Calculated properties

Within PBE+D3(BJ), Sb8Te3Se9 (Pm) is found to have a heat of formation of -0.2 eV/atom.
Within DFT (LDA), Mo2SeTa2Te7 (Pm) (+2.25% equibiaxial strain in (001)) is found to have a N(E) within ~0.4 eV of EF of 0.488 states/eV per atom.
Within DFT (PBEsol), KS2Sb (C2/c) (shear strain of +1.12% between the [001] and [010] directions) is found to have a me* of 0.44 m_e.
Within DFT (r2SCAN), SnSi9 (I-4) (on the lattice of GeSi9) is found to have a hole effective mass (harmonic mean over directions) of 0.219 m_e.
Within DFT (LDA), CsCuS2 (Cmcm) is found to have a volume of 32 Å³ per atom.
Within hybrid DFT (HSE06), ClFMn (F-43m) (remark: not the ground state) is found to have a computed bandgap of 5.2 eV.
Br6GeK2 (P4/mnc) (keeping the K2SnBr6 lattice) was studied in HSE06@PBE, where its computed bandgap equals 2.0 eV.
Within HSE06@PBE, trigonal Te (P3121) is found to have a computed bandgap of 0.5 eV. As measured, it has a band gap of 0.33 eV (0 K).
An atomically thin sheet of S2W (in-plane εxx = εyy = +2%) was studied in DFT (PBE), where its lowest zone-centre optic mode frequency (negative when imaginary) equals 280.9 cm^-1.
Within DFT (PBE), B2 MgAg (Pm-3m) is found to have an elastic constant C44 of 48.86 GPa, a VRH Poisson's ratio of 0.305, a longitudinal sound speed in the polycrystalline material of 4.157 km s⁻¹, a shear sound speed (polycrystalline) of 2.202 km s⁻¹ and a Debye temperature derived from elastic moduli of 276.9 K. Experiment gives it a C44 of 47.55 GPa (single crystal, 300 K, ultrasonic pulse-echo).
Within PET-OMat-S (machine-learned potential), HfSi2Ti2 (I4/mmm) (-2.4% equibiaxial strain in (110)) is found to have a volume of 16 Å³ per atom.
Ga5InP6 (Cm) (+1.5% equibiaxial strain in (001)) was studied in GFN1-xTB (tight binding), where its volume equals 23 Å³ per atom.